{"formula": "wurtzite AlSb", "sg": "P63mc", "xc": "MACE-MPA-0 (machine-learned potential)", "remark": "without LO-TO splitting", "highest phonon wavenumber at q = 0 (without LO–TO splitting) [cm⁻¹]": 278, "measured": "AlSb (F-43m): highest zone-centre phonon 319 cm⁻¹ (infrared reststrahlen reflectivity)"}
{"formula": "CrMoN2", "sg": "No. 123", "xc": "DFT-PBE", "remark": "doubtful; without LO-TO splitting", "highest phonon wavenumber at q = 0 (without LO–TO splitting) [cm⁻¹]": 479}
{"formula": "In2B2PBi3", "sg": "No. 25", "xc": "PET-MAD-S 1.6 (machine-learned potential)", "remark": "doubtful: it relaxed to a cell whose proportions differ from the given one's by over 8%; without LO-TO splitting", "highest phonon wavenumber at q = 0 (without LO–TO splitting) [cm⁻¹]": 720}
{"formula": "Ti2RuIrO8", "sg": "No. 35", "xc": "SevenNet-0 (machine-learned potential)", "remark": "without LO-TO splitting", "highest phonon wavenumber at q = 0 (without LO–TO splitting) [cm⁻¹]": 697}
{"formula": "GaBP2", "sg": "No. 160", "case": "-4.5% biaxial strain parallel to (0001), zero out-of-plane strain", "xc": "PET-OMat-S+D3(BJ) (machine-learned potential)", "remark": "without LO-TO splitting", "highest phonon wavenumber at q = 0 (without LO–TO splitting) [cm⁻¹]": 756}
{"formula": "HfSe2", "case": "sheet", "xc": "DFT-PBE", "remark": "without LO-TO splitting", "highest phonon wavenumber at q = 0 (without LO–TO splitting) [cm⁻¹]": 221}
{"formula": "Hf2Si2SO7", "sg": "No. 8", "xc": "MACE-MPA-0 (machine-learned potential)", "remark": "without LO-TO splitting", "highest phonon wavenumber at q = 0 (without LO–TO splitting) [cm⁻¹]": 962}
{"formula": "Al2NP", "sg": "P3m1", "xc": "DFT-r2SCAN", "remark": "without LO-TO splitting", "highest phonon wavenumber at q = 0 (without LO–TO splitting) [cm⁻¹]": 664}
{"formula": "tungsten disulfide", "sg": "No. 194", "xc": "PET-MAD-S 1.6+D3(BJ) (machine-learned potential)", "remark": "without LO-TO splitting", "highest phonon wavenumber at q = 0 (without LO–TO splitting) [cm⁻¹]": 425, "measured": "highest zone-centre phonon 438.3 cm⁻¹ (powder, 300 K, infrared reflectance)"}
{"formula": "cubic perovskite cesium calcium chloride", "xc": "DFT-PBEsol", "remark": "without LO-TO splitting", "highest phonon wavenumber at q = 0 (without LO–TO splitting) [cm⁻¹]": 267}
{"formula": "damiaoite (PtIn2)", "xc": "DFT-PBEsol", "remark": "without LO-TO splitting", "highest phonon wavenumber at q = 0 (without LO–TO splitting) [cm⁻¹]": 140}
{"formula": "Zr3Te2S", "sg": "No. 155", "case": "+1.6% biaxial strain parallel to (0001), zero out-of-plane strain", "xc": "PET-OMat-S (machine-learned potential)", "remark": "without LO-TO splitting", "highest phonon wavenumber at q = 0 (without LO–TO splitting) [cm⁻¹]": 232}
{"formula": "delta-TiH2", "sg": "Fm-3m", "xc": "DFT-PBEsol", "remark": "without LO-TO splitting", "highest phonon wavenumber at q = 0 (without LO–TO splitting) [cm⁻¹]": 1312}
{"formula": "Cd2SeTe", "sg": "No. 156", "xc": "PET-OMat-S (machine-learned potential)", "remark": "without LO-TO splitting", "highest phonon wavenumber at q = 0 (without LO–TO splitting) [cm⁻¹]": 162}
{"formula": "Ge3Si", "sg": "No. 156", "case": "+1.5% biaxial strain parallel to (0001), zero out-of-plane strain", "xc": "DFT (LDA)", "remark": "without LO-TO splitting", "highest phonon wavenumber at q = 0 (without LO–TO splitting) [cm⁻¹]": 396}
{"formula": "TiSi3O8", "sg": "C2/m", "xc": "DFT-PBE", "remark": "without LO-TO splitting", "highest phonon wavenumber at q = 0 (without LO–TO splitting) [cm⁻¹]": 862}
{"formula": "Ga3Al2N2Sb3", "sg": "No. 44", "xc": "PBE+D3", "remark": "without LO-TO splitting", "highest phonon wavenumber at q = 0 (without LO–TO splitting) [cm⁻¹]": 681}
{"formula": "TaGe", "sg": "No. 216", "xc": "SevenNet-0 (machine-learned potential)", "remark": "without LO-TO splitting", "highest phonon wavenumber at q = 0 (without LO–TO splitting) [cm⁻¹]": 264}
{"formula": "rock-salt ZrN", "sg": "Fm-3m", "xc": "DFT-PBE", "remark": "without LO-TO splitting", "highest phonon wavenumber at q = 0 (without LO–TO splitting) [cm⁻¹]": 477}
{"formula": "hcp lanthanum", "sg": "No. 194", "xc": "PET-OMat-S (machine-learned potential)", "remark": "without LO-TO splitting", "highest phonon wavenumber at q = 0 (without LO–TO splitting) [cm⁻¹]": 40}
{"formula": "rhombohedral silver bismuth selenide", "sg": "No. 166", "case": "uniaxial strain ε = +3.6% along [11-20]", "xc": "DFT-PBEsol", "remark": "without LO-TO splitting", "highest phonon wavenumber at q = 0 (without LO–TO splitting) [cm⁻¹]": 154}
{"formula": "InSnTe2", "sg": "P4/mmm", "case": "+1% biaxial strain in the (001) plane, other dimensions held", "xc": "DFT-PBEsol", "remark": "without LO-TO splitting", "highest phonon wavenumber at q = 0 (without LO–TO splitting) [cm⁻¹]": 102}
{"formula": "CdBeSeTe", "sg": "No. 25", "xc": "DFT-PBE", "remark": "without LO-TO splitting", "highest phonon wavenumber at q = 0 (without LO–TO splitting) [cm⁻¹]": 450}
{"formula": "MnFePt3Ni3", "sg": "P-4m2", "xc": "MACE-MPA-0 (machine-learned potential)", "remark": "without LO-TO splitting", "highest phonon wavenumber at q = 0 (without LO–TO splitting) [cm⁻¹]": 242}
{"formula": "CoPdGeSi", "sg": "No. 4", "xc": "PET-OMat-S (machine-learned potential)", "remark": "without LO-TO splitting", "highest phonon wavenumber at q = 0 (without LO–TO splitting) [cm⁻¹]": 367}
{"formula": "WHfTe4", "case": "atomically thin sheet, in-plane strain: +1%, biaxial", "xc": "DFT-PBE", "remark": "without LO-TO splitting", "highest phonon wavenumber at q = 0 (without LO–TO splitting) [cm⁻¹]": 197}
{"formula": "CdZnTe2", "sg": "No. 160", "xc": "WC", "remark": "without LO-TO splitting", "highest phonon wavenumber at q = 0 (without LO–TO splitting) [cm⁻¹]": 182}
{"formula": "Co3Cu2", "sg": "Immm", "xc": "MEAM (force field)", "remark": "without LO-TO splitting", "highest phonon wavenumber at q = 0 (without LO–TO splitting) [cm⁻¹]": 255}
{"formula": "Y4As2Te3", "sg": "No. 187", "xc": "DFT-PBE", "remark": "without LO-TO splitting", "highest phonon wavenumber at q = 0 (without LO–TO splitting) [cm⁻¹]": 211}
{"formula": "GaAl2Sb2As", "sg": "No. 156", "xc": "DFT-PBE", "remark": "without LO-TO splitting", "highest phonon wavenumber at q = 0 (without LO–TO splitting) [cm⁻¹]": 338}
{"formula": "Al2InGaO6", "sg": "No. 164", "xc": "MACE-MPA-0 (machine-learned potential)", "remark": "without LO-TO splitting", "highest phonon wavenumber at q = 0 (without LO–TO splitting) [cm⁻¹]": 704}
{"formula": "titanium dioxide-II", "case": "uniaxial strain ε = -1.5% along [001]", "xc": "DFT-PBEsol", "remark": "without LO-TO splitting", "highest phonon wavenumber at q = 0 (without LO–TO splitting) [cm⁻¹]": 809, "measured": "unstrained TiO2 (rutile, P42/mnm): highest zone-centre phonon 826 cm⁻¹ (Raman-active B2g mode)"}